DFT results

We ran r²SCAN on cubic Na2S and found that its volume is 23.2 Å³/atom. In the lab, it shows a volume of 23.39 Å³/atom (diffraction).
We ran LAK on matlockite-type BrFPb and found that its volume is 23.6 Å³/atom. Measurements on BrFPb (P4/nmm) find a volume of 22.10 Å³/atom (diffraction).
We ran r²SCAN on Tl3VS4 in I-43m and found that its volume is 27.3 Å³/atom. As measured, it has a volume of 26.41 Å³/atom (diffraction).
We ran vdW-DF3-opt2 on alpha-InCl in P213 and found that its volume is 28.7 Å³/atom. Measurements on it find a volume of 29.56 Å³/atom (diffraction).
We ran r²SCAN+D3 on Cl3V in R-3 and found that its volume is 23.1 Å³/atom. In experiments on it, the volume is 22.62 Å³/atom (diffraction).
When rhombohedral Sb2Te3 in R-3m is calculated with LAK, the volume is 36.6 Å³/atom. Experimentally, Sb2Te3 (R-3m) has a volume of 31.97 Å³/atom (302 K, diffraction).
We ran r²SCANh on Dy3Ga5O12 in Ia-3d and found that its volume is 11.4 Å³/atom. Experimentally, Dy3Ga5O12 (Ia-3d) has a volume of 11.65 Å³/atom (300 K, diffraction).
When Nb5Si3 in I4/mcm is calculated with MACE-MPA-0 (a learned potential that was trained on PBE), at its own relaxed structure and not DFT's, the volume is 16.1 Å³/atom. Measurements on it find a volume of 15.91 Å³/atom (diffraction).
When vulcanite CuTe in Pmmn is calculated with revTPSS, the volume is 22.3 Å³/atom. Measurements on CuTe (Pmmn) find a volume of 21.37 Å³/atom (diffraction).
We ran PBE0 on I3Zr in Pmmn and found that its volume is 46.6 Å³/atom. Experimentally, I3Zr (P63/mcm) has a volume of 37.78 Å³/atom (diffraction).
We ran rVV10 on Mn3Si in Fm-3m and found that its volume is 11.2 Å³/atom. Experimentally, Mn3Si (Fm-3m) has a volume of 11.67 Å³/atom (diffraction).
We ran r²SCAN-L on BCo in Pnma and found that its volume is 7.7 Å³/atom. In the lab, it shows a volume of 7.86 Å³/atom (diffraction).
We ran HSE06 on elpasolite AgBiBr6Cs2 and found that its volume is 37.1 Å³/atom.
When alpha-BeO4S is calculated with r²SCAN+rVV10, the volume is 11.3 Å³/atom. Experimentally, it has a volume of 11.59 Å³/atom (diffraction).
We ran vdW-DF-cx on B11 ZrAg in P4/nmm and found that its volume is 19.5 Å³/atom. In the lab, it shows a volume of 19.85 Å³/atom (diffraction).
We ran PBE+D3 on black orthorhombic CsI3Pb and found that its volume is 47.2 Å³/atom. When CsI3Pb (Pnma) is measured, the volume is 47.46 Å³/atom (295 K, diffraction).